First-principles data

formula & symmetry & system & theory & remark & result & observed \\
\hline
Ca2MgSe3 & P-3m1 & on the lattice of Ca2MgS3 & evGW0@r2SCAN & - & calculated minimum direct band gap 4.752 eV & - \\
Sc$_3$In$_2$GaN$_6$ & P2/m & - & r²SCAN & - & calculated VBM–CBM gap 0.89 eV & - \\
Be$_2$ScWS$_3$O$_3$ & P1 & - & vdW-DF-cx & doubtful: it includes the strain energy of another functional's geometry & formation energy from the elements -1.76 eV per atom & - \\
Sn$_5$S$_4$Te & R$\bar{3}$m & - & GGA-PBEsol & - & single-crystal elastic constant C44 51.48 GPa; Poisson's ratio (Hill) 0.265; v$_L$ (polycrystal) 4.227 km s⁻¹; transverse wave speed c$_T$ in a polycrystalline solid 2.390 km s⁻¹; Debye temperature from elastic constants 270.7 K & - \\
ZrZn5 & Cmmm & - & PET-MAD-S 1.6 (machine-learned potential) & - & average volume per atom 15.7 Å3/atom & - \\
TiPtSi & P6$_3$mc & - & GGA-PBEsol & - & formation energy from the elements -0.99 eV per atom & - \\
Sc$_2$ZnGa & P4/mmm & - & SG4 & - & wavenumber of the lowest-lying optical phonon at the Brillouin zone centre (negative if imaginary) 63.64 cm^-1 & - \\
ZnTl$_2$ & I4/mcm & - & vdW-DF-cx & without LO-TO splitting & highest phonon wavenumber at q = 0 (without LO–TO splitting) 200 cm^-1 & - \\
manganese aluminium boride MAB phase & Cmmm & uniaxial [100] strain of -2% & r2SCAN+rVV10 & - & N(E) within ~0.2 eV of E$_F$ 0.310 states/eV per atom; spin polarisation near the Fermi level 71.16 %; maximum site-projected spin moment 0.538 Bohr magnetons; ΔE vs. the undeformed cell 4.462 meV/atom; uniaxial stress (+ tensile, − compressive) -8.340 GPa & unstrained Mn2AlB2 (Cmmm): ordered moment 0.71 μB (for Mn, 1.6 K, neutron powder diffraction) \\
Zr$_2$CdZn$_6$ & P6/mmm & - & SG4 & - & average volume per atom 16.6 Å3/atom & - \\
lanthanum scandium oxide & R$\bar{3}$ & - & PET-MAD-S 1.6 (machine-learned potential) & - & average volume per atom 14.3 Å3/atom & LaScO3 (Pnma): volume 13.31 Å³/atom (diffraction) \\
4H-SnS2 & P63mc & +2.25% shear strain between [1-100] and [0001] & DD-r2SCANH & - & calculated minimum direct band gap 2.618 eV & unstrained SnS2 (P-3m1): smallest direct gap 2.88 eV (optical measurement) \\
Sc$_2$Pb & P6$_3$/mmc & in the Sc$_2$Sn lattice & r2SCAN-L & - & N(E) within ~0.2 eV of E$_F$ 1.598 states/eV per atom & - \\
In$_2$Sc$_3$P$_3$N$_2$ & C2/m & - & SOGGA & doubtful: it includes the strain energy of another functional's geometry & formation energy from the elements -0.78 eV per atom & - \\
YAlN$_2$ & P3m1 & (10$\bar{1}$0) in-plane biaxial strain of -1% & DD-RSH-CAM & - & calculated minimum direct band gap 3.844 eV & - \\
Hf$_4$InGaN$_2$ & P$\bar{6}$m2 & - & HSE & - & calculated VBM–CBM gap 0.00 eV & - \\
chalcopyrite magnesium silicon diphosphide & - & - & GGA-PBEsol & - & K$_0$ 76 GPa & - \\
Pb$_7$Se$_2$Te$_5$ & C2/m & - & GGA-PBEsol & - & cell length a 14.89 Å; lattice constant b 4.487 Å; c 13.45 Å; ρ 8.342 g/cm^3; average nearest-neighbor distance ⟨d$_{NN}$⟩ 3.126 Å; angle β between the conventional lattice vectors a and c 95.92 deg & - \\
Ni$_3$Pb & Pm$\bar{3}$m & - & HSE & - & average volume per atom 13.3 Å3/atom & - \\
indium(II) telluride & R3m & (0001) in-plane biaxial strain of -4.5% & DFT-LDA & - & average volume per atom 32.4 Å3/atom & unstrained InTe (Fm-3m): volume 29.22 Å³/atom (diffraction) \\
Cd$_6$ZnSe$_7$ & R3m & - & r²SCAN & - & reciprocal of the direction-averaged inverse hole effective mass 0.257 m_e & - \\
As2SSe2 & R-3m & - & r2SCAN+D3(BJ) & - & wavenumber of the lowest-lying optical phonon at the Brillouin zone centre (negative if imaginary) 59.55 cm^-1 & - \\
chalcopyrite copper aluminum selenide & - & uniaxial [110] strain of +0.75% & DFT-LDA & - & ΔE vs. the undeformed cell 0.312 meV/atom; uniaxial stress (+ tensile, − compressive) 0.642 GPa & - \\
BeZnTe$_2$ & I$\bar{4}$2d & - & GGA-PBEsol & - & wavenumber of the lowest-lying optical phonon at the Brillouin zone centre (negative if imaginary) 65.51 cm^-1; average high-frequency dielectric constant 8.253; κ$_l$,avg (300 K) 16.85 W m⁻¹ K⁻¹; phonon thermal conductivity perpendicular to the c-axis at 300 K 17.15 W m⁻¹ K⁻¹; lattice thermal conductivity parallel to c (300 K) 16.25 W m⁻¹ K⁻¹; isotropic average of the lattice thermal conductivity tensor at 300 K in the absence of isotopic disorder 17.77 W m⁻¹ K⁻¹ & - \\
Sc$_2$ZrMg & Pmmm & - & PET-OMat-S (machine-learned potential) & - & wavenumber of the lowest-lying optical phonon at the Brillouin zone centre (negative if imaginary) 115.7 cm^-1 & - \\
ScSb$_2$Se$_2$S$_2$Br & C2/m & - & HSE06+D3(BJ) & - & wavenumber of the lowest-lying optical phonon at the Brillouin zone centre (negative if imaginary) 52.83 cm^-1 & - \\
Ti$_5$MoCo$_4$ & P4/mmm & - & GGA-PBEsol & without LO-TO splitting & highest phonon wavenumber at q = 0 (without LO–TO splitting) 339 cm^-1 & - \\
Co2Pt2Al & C2/m & - & vdW-DF-C09 & - & N(E) within ~0.2 eV of E$_F$ 0.967 states/eV per atom; spin polarisation near the Fermi level -51.08 %; maximum site-projected spin moment 1.447 Bohr magnetons & - \\
Cs$_2$RbTlF$_4$ & P2/m & - & vdW-DF2 & - & average volume per atom 26.1 Å3/atom & - \\
Li$_2$CaZnSb$_2$ & P$\bar{4}$m2 & - & PET-OMat-S (machine-learned potential) & - & average volume per atom 26.2 Å3/atom & - \\
Ti$_6$Cd$_2$Cu & Fmmm & - & GGA-PBEsol & - & transverse wave speed c$_T$ in a polycrystalline solid 2.541 km s⁻¹; Debye temperature from elastic constants 332.2 K & - \\
CSi$_3$ & P$\bar{3}$m1 & - & GFN1-xTB (tight binding) & - & wavenumber of the lowest-lying optical phonon at the Brillouin zone centre (negative if imaginary) 53.69 cm^-1 & - \\